formula & symmetry & case & experiment & method & remark & ω$_{max}$(Γ) [1/cm] \\
\hline
tetragonal platinum indium phosphide (Pt$_{5}$InP) & No. 123 & - & - & PBEsol & without LO-TO splitting & 351 \\
antifluorite lithium sulphide & - & biaxial ε$_{∥}$ = +3%, (110) plane & unstrained Li2S (Fm-3m): highest zone-centre phonon 373 cm⁻¹ (powder, Raman spectroscopy) & PET-MAD-S 1.6 (machine-learned potential) & without LO-TO splitting & 364 \\
NbP & I41md & at 12 GPa & NbP (non-centrosymmetric body-centred tetragonal (NbAs type), I41md) at ambient pressure: highest zone-centre phonon 389.2 cm⁻¹ (single crystal, 300 K, polarized micro-Raman) & PBEsol & without LO-TO splitting & 416 \\
ScCu2Al & Fm-3m & - & - & PBEsol & without LO-TO splitting & 287 \\
rock-salt magnesium sulphide & - & at a pressure of 10 GPa & MgS (Fm-3m) at ambient pressure: highest zone-centre phonon 240 cm⁻¹ (infrared spectroscopy) & PBEsol & without LO-TO splitting & 315 \\
cubic vanadium ruthenium silicide (VRuSi) & No. 216 & - & - & PET-OMAD-S (machine-learned potential) & without LO-TO splitting & 307 \\
B2 LuAu & Pm-3m & - & - & PET-OMAD-S (machine-learned potential) & without LO-TO splitting & 80 \\
B1 lead(II) selenide & - & - & zone-centre TO phonon 5.4 meV (far-infrared reflection) & PBEsol & without LO-TO splitting & 51 \\
tetragonal sodium magnesium arsenide (NaMgAs) & No. 129 & biaxial ε$_{∥}$ = -2%, (001) plane & - & PBEsol & without LO-TO splitting & 321 \\
AlB2-type tantalum diboride & No. 191 & - & - & r²SCAN & without LO-TO splitting & 805 \\
tetragonal rubidium azide (RbN$_{3}$) & No. 123 & - & RbN3 (I4/mcm): highest zone-centre phonon 2008 cm⁻¹ (infrared) & PET-MAD-S 1.6+D3(BJ) (machine-learned potential) & without LO-TO splitting & 2165 \\
ruthenium metal (Ru) & - & - & - & EAM (force field) & without LO-TO splitting & 318 \\
orthorhombic zirconium titanium nitride (ZrTiN) & No. 31 & - & - & r²SCAN & without LO-TO splitting & 571 \\
tetragonal yttrium dicarbide & No. 139 & - & - & LDA & without LO-TO splitting & 1689 \\
gallium antimonide (GaSb) & - & at a pressure of 3 GPa & GaSb (zinc blende, F-43m) at ambient pressure: highest zone-centre phonon 225.6 cm⁻¹ (Raman scattering) & PET-OMAD-S (machine-learned potential) & without LO-TO splitting & 230 \\
alpha-GeTe & R3m & at 3 GPa & GeTe (rhombohedral, R3m) at ambient pressure: highest zone-centre phonon 123 cm⁻¹ (A1 mode, Raman) & PET-OMAD-S (machine-learned potential) & without LO-TO splitting & 55 \\
infinite-layer CaCuO$_{2}$ & - & - & CaCuO2 (infinite-layer, P4/mmm): highest zone-centre phonon 573 cm⁻¹ (film, 300 K, infrared reflectivity) & r²SCAN & without LO-TO splitting & 600 \\
trigonal B$_{2}$NP & No. 156 & - & - & GFN1-xTB (tight binding) & without LO-TO splitting & 938 \\
hexagonal ordered Si$_{0.5}$Ge$_{0.5}$ & No. 187 & - & Si0.5Ge0.5 (diamond-type random alloy, Fd-3m): highest zone-centre phonon 490 cm⁻¹ (film, 300 K, Raman scattering) & PET-OMAD-S (machine-learned potential) & without LO-TO splitting & 447 \\
rhombohedral tantalum vanadium carbide (TaVC$_{2}$) & No. 160 & - & - & r²SCAN & without LO-TO splitting & 659 \\
NaNSiO & R3m & - & - & PBEsol & without LO-TO splitting & 1314 \\
trigonal hafnium molybdenum carbide (HfMoC) & No. 156 & - & - & PET-OMat-S (machine-learned potential) & without LO-TO splitting & 615 \\
orthorhombic indium gallium nitride (In$_{2}$GaN$_{3}$) & No. 71 & - & - & PET-OMat-S+D3(BJ) (machine-learned potential) & without LO-TO splitting & 535 \\
LaScO3 & P-6m2 & - & - & PBEsol & without LO-TO splitting & 648 \\
tetragonal ZrTaCN & No. 123 & - & - & MACE-MPA-0 (machine-learned potential) & without LO-TO splitting & 516 \\
MgCdS2 & P-4m2 & - & - & PBEsol & without LO-TO splitting & 341 \\
trigonal Ba-Mg-Bi compound BaMg$_{2}$Bi$_{2}$ & No. 164 & - & - & PBEsol & without LO-TO splitting & 225 \\
tetragonal tantalum tungsten germanide (TaWGe$_{4}$) & No. 123 & - & - & r²SCAN & without LO-TO splitting & 256 \\
anti-CdI2-type tantalum hemicarbide & - & - & - & PET-OMAD-S (machine-learned potential) & without LO-TO splitting & 671 \\
trigonal gold copper germanide (AuCuGe$_{2}$) & No. 164 & - & - & PBEsol & without LO-TO splitting & 234 \\
Ba2MgWSe6 & Fm-3m & - & - & PET-MAD-S 1.6 (machine-learned potential) & without LO-TO splitting & 270 \\
cubic Hf$_{4}$CN$_{3}$ & No. 221 & - & - & PET-OMAD-S (machine-learned potential) & without LO-TO splitting & 587 \\